Computed values

With r2SCAN+D3(BJ), we obtain for ZrSe (P4/nmm, No. 129) a cell length a of 3.638 Å, a length of lattice vector c of 6.109 Å, a mass density of 6.991 g/cm³, a ⟨d$_{NN}$⟩ of 2.731 Å and a mean nearest-neighbour (NN) distance of selenium for a coordination number of 5 of 2.761 Å.
With r2SCAN+D3(BJ), we obtain for Ti2SnAsTe2 (P-4m2) a cell length a of 3.916 Å, a length of lattice vector c of 8.148 Å, a mass density of 7.238 g/cm³, a ⟨d$_{NN}$⟩ of 2.854 Å and a mean nearest-neighbour (NN) distance of tin for a coordination number of 8 of 2.812 Å.
Calculations on La$_2$Zr$_2$O$_7$ (C2/m, No. 12) with r2SCAN meta-GGA yield a cell length a of 7.188 Å, a lattice parameter b of 10.04 Å, a length of lattice vector c of 5.651 Å, a mass density of 4.738 g/cm³, a ⟨d$_{NN}$⟩ of 2.058 Å and a conventional-cell β of 100.5 degrees. In the lab, La2Zr2O7 (pyrochlore, Fd-3m) shows a density of 6 g/cm³ (theoretical density from XRD lattice parameter, X-ray diffraction).
Calculations on MgAl2TiO6 (R3) with HSE06 hybrid DFT yield a cell length a of 4.909 Å, a length of lattice vector c of 13.25 Å, a mass density of 4.001 g/cm³ and a ⟨d$_{NN}$⟩ of 1.884 Å.
Calculations on ordered Mg$_{0.75}$Zn$_{0.25}$O (Pmmm, No. 47) with HSE06 hybrid DFT yield a cell length a of 2.988 Å, a lattice parameter b of 4.219 Å, a length of lattice vector c of 5.969 Å, a mass density of 4.464 g/cm³ and a ⟨d$_{NN}$⟩ of 2.101 Å.
With r2SCAN meta-GGA, we obtain for Sc2RuIn (P4/mmm) (at 1 GPa) a cell length a of 3.272 Å, a length of lattice vector c of 7.163 Å, a mass density of 6.622 g/cm³, a ⟨d$_{NN}$⟩ of 2.850 Å and a mean distance between the ruthenium site and the 8 closest atoms of 2.766 Å. Experiment gives Sc2RuIn (P4/mmm) at ambient pressure a = 3.303, c = 7.052 Å (293 K, diffraction).
Calculations on HfWTi$_2$C$_4$ (Pmmm, No. 47) with r2SCAN meta-GGA yield a cell length a of 3.115 Å, a lattice parameter b of 4.402 Å, a length of lattice vector c of 6.262 Å, a mass density of 9.788 g/cm³ and a ⟨d$_{NN}$⟩ of 2.185 Å.
Calculations on ordered HfS$_{0.5}$Se$_{1.5}$ (C2/m, No. 12) with rVV10 yield a cell length a of 13.88 Å, a lattice parameter b of 3.763 Å, a length of lattice vector c of 13.02 Å, a mass density of 6.889 g/cm³, a ⟨d$_{NN}$⟩ of 2.644 Å and a conventional-cell β of 117.5 degrees.
With r2SCAN meta-GGA, we obtain for ε-Ag3Sn (Pmmn) (+1% biaxial strain in the (001) plane) a cell length a of 4.869 Å, a lattice parameter b of 6.065 Å, a length of lattice vector c of 5.143 Å, a mass density of 9.671 g/cm³, a ⟨d$_{NN}$⟩ of 2.947 Å and a shortest Ag–neighbor distance in the first coordination shell of 2.945 Å. When Ag3Sn (Pmmn) is measured, a = 4.78, b = 5.968, c = 5.184 Å (diffraction, on the paper's own axes). When unstrained Ag3Sn (Pmmn) is measured, the density is 9.83 g/cm³ (aged filings).
Calculations on SiO2 (P21/c) (-2.4% biaxial strain in the (001) plane) with r2SCAN meta-GGA yield a cell length a of 8.338 Å, a lattice parameter b of 4.881 Å, a length of lattice vector c of 9.726 Å, a mass density of 2.408 g/cm³, a ⟨d$_{NN}$⟩ of 1.611 Å and a shortest Si–neighbor distance in the first coordination shell of 1.610 Å. When unstrained SiO2 (hexagonal quartz-like) is measured, the density is 2.65 g/cm³.
Calculations on VPt$_4$ (I4/m, No. 87) with r2SCAN meta-GGA yield a cell length a of 6.186 Å, a length of lattice vector c of 3.859 Å, a mass density of 18.70 g/cm³ and a ⟨d$_{NN}$⟩ of 2.715 Å.
With r2SCAN meta-GGA, we obtain for Cd3Hg2S4Te (Imm2) a cell length a of 4.288 Å, a lattice parameter b of 4.292 Å, a length of lattice vector c of 29.77 Å, a mass density of 6.027 g/cm³, a ⟨d$_{NN}$⟩ of 2.587 Å and a shortest Hg–neighbor distance in the first coordination shell of 2.575 Å.
With r2SCAN meta-GGA, we obtain for Sc$_2$InAl$_2$N$_5$ (R$\bar{3}$m, No. 166) (-3.6% (0001) biaxial strain) a cell length a of 2.974 Å, a length of lattice vector c of 38.41 Å, a mass density of 5.567 g/cm³, a ⟨d$_{NN}$⟩ of 2.109 Å, a shortest In–neighbor distance in the first coordination shell of 2.261 Å and a longest In bond length in the first coordination shell of 2.261 Å.
Calculations on AuInSn (R$\bar{3}$m, No. 166) with DFT (PBEsol) yield a cell length a of 4.670 Å, a length of lattice vector c of 22.88 Å, a mass density of 9.927 g/cm³ and a ⟨d$_{NN}$⟩ of 2.832 Å.
Calculations on CuSnBi (F-43m) with DFT (PBEsol) yield a cell length a of 6.576 Å, a mass density of 9.139 g/cm³ and a ⟨d$_{NN}$⟩ of 2.847 Å.
With HSE06 hybrid DFT, we obtain for Sr6Ca2N4Se (R3m) a cell length a of 7.766 Å, a length of lattice vector c of 19.95 Å, a mass density of 3.543 g/cm³, a ⟨d$_{NN}$⟩ of 2.567 Å, a shortest Ca–neighbor distance in the first coordination shell of 2.460 Å and a longest Ca bond length in the first coordination shell of 2.685 Å.
Calculations on ScIrGa$_2$ (Cmcm, No. 63) (+3% strain applied along the [010] axis) with r2SCAN meta-GGA yield a cell length a of 4.185 Å, a lattice parameter b of 9.926 Å, a length of lattice vector c of 6.488 Å, a mass density of 9.281 g/cm³, a ⟨d$_{NN}$⟩ of 2.615 Å and a shortest Ga–neighbor distance in the first coordination shell of 2.540 Å.
Calculations on MgPb2SnTe4 (C2/m) (at 3 GPa) with HSE06 hybrid DFT yield a cell length a of 14.65 Å, a lattice parameter b of 4.388 Å, a length of lattice vector c of 7.576 Å, a mass density of 7.387 g/cm³, a ⟨d$_{NN}$⟩ of 3.029 Å and a mean distance between the tellurium site and the 6 closest atoms of 3.111 Å.
With HSE06 hybrid DFT, we obtain for ordered In$_{0.75}$Ga$_{0.25}$Te (Cmcm, No. 63) a cell length a of 12.18 Å, a lattice parameter b of 7.012 Å, a length of lattice vector c of 12.16 Å, a mass density of 5.915 g/cm³ and a ⟨d$_{NN}$⟩ of 2.861 Å.
With r2SCAN meta-GGA, we obtain for ordered Sn$_{0.5}$Ge$_{1.5}$C (Cm, No. 8) (P = 2 GPa) a cell length a of 11.90 Å, a lattice parameter b of 3.310 Å, a length of lattice vector c of 5.357 Å, a mass density of 6.180 g/cm³, a ⟨d$_{NN}$⟩ of 1.897 Å and a shortest Ge–neighbor distance in the first coordination shell of 2.012 Å.
Calculations on C$_3$BrN (P2$_1$/m, No. 11) with HSE06+D3 yield a cell length a of 5.294 Å, a lattice parameter b of 6.486 Å, a length of lattice vector c of 5.969 Å, a mass density of 2.115 g/cm³, a ⟨d$_{NN}$⟩ of 1.300 Å and a conventional-cell β of 95.18 degrees.
Calculations on NbVO$_5$ (Pmn2$_1$, No. 31) (+1.6% (001) biaxial strain) with r2SCAN meta-GGA yield a cell length a of 3.758 Å, a lattice parameter b of 4.093 Å, a length of lattice vector c of 12.16 Å, a mass density of 3.974 g/cm³, a ⟨d$_{NN}$⟩ of 1.762 Å and a shortest V–neighbor distance in the first coordination shell of 1.580 Å.
Calculations on HfV$_2$WO$_{10}$ (P4, No. 75) with HSE06 hybrid DFT yield a cell length a of 6.842 Å, a length of lattice vector c of 4.020 Å, a mass density of 5.509 g/cm³ and a ⟨d$_{NN}$⟩ of 1.736 Å.
With r2SCAN meta-GGA, we obtain for AgTlGeF$_6$ (P312, No. 149) (-1.5% (0001) biaxial strain) a cell length a of 5.797 Å, a mass density of 5.176 g/cm³, a ⟨d$_{NN}$⟩ of 1.984 Å, a shortest Ge–neighbor distance in the first coordination shell of 1.807 Å, a longest Ge bond length in the first coordination shell of 1.807 Å and a strain perpendicular to the (0001) plane of 2.707 %.